Crystal & Space group & Functional & Volume [Å³ per atom] & lab value \\
\hline
triclinic LiB₂₀N₂₀ & P1̄, triclinic & r²SCAN+D4 & 8.7 & - \\
monoclinic europium zirconium nitride Eu₄ZrN₄ & C2/m, monoclinic & r2SCAN meta-GGA & 17.3 & - \\
trigonal intermetallic V₆MoTc₂ & P3̄m1, trigonal & r2SCAN meta-GGA & 13.6 & - \\
rhombohedral hydrogen silsesquioxane (H₂Si₂O₃) & R3m, rhombohedral & r²SCAN+D4 & 15.0 & H2Si2O3 (R-3): volume = 12.79 Å³/atom (100 K, diffraction) \\
orthorhombic Ba₂AsF & Pca2₁, orthorhombic & HSE06+D3 & 29.3 & - \\
tetragonal thorium aluminum carbide ThAl₄C₄ & I4, tetragonal & r2SCAN meta-GGA & 12.5 & - \\
tetragonal Be₂GeSiP₄ & I4̄, tetragonal & HSE06 hybrid DFT & 17.0 & - \\
monoclinic ditellurium pentoxide (Te₂O₅) & P2₁, monoclinic & r2SCAN meta-GGA & 14.2 & volume = 13.85 Å³/atom (diffraction) \\
Ba4PoS3 & C2/m & r²SCAN+rVV10 & 35.6 & - \\
Ag3Au8 & C2/m & r2SCAN meta-GGA & 17.4 & - \\
rhombohedral lutetium zirconium arsenide LuZr₂As₃ & R3̄m, rhombohedral & r2SCAN meta-GGA & 21.2 & - \\
cubic intermetallic PdInGa & F4̄3m, cubic & r2SCAN meta-GGA & 19.6 & - \\
rhombohedral thorium hafnium carbide ThHfC₂ & R3̄m, rhombohedral & DFT (PBEsol) & 15.2 & - \\
trigonal cobalt copper telluride Co₂CuTe & P3̄m1, trigonal & r2SCAN meta-GGA & 17.5 & - \\
monoclinic yttrium gallium aluminum oxide Y₂GaAlO₆ & P2₁/c, monoclinic & r2SCAN meta-GGA & 10.6 & - \\
monoclinic Al₂Si₂O₇ & C2/m, monoclinic & r2SCAN meta-GGA & 9.8 & - \\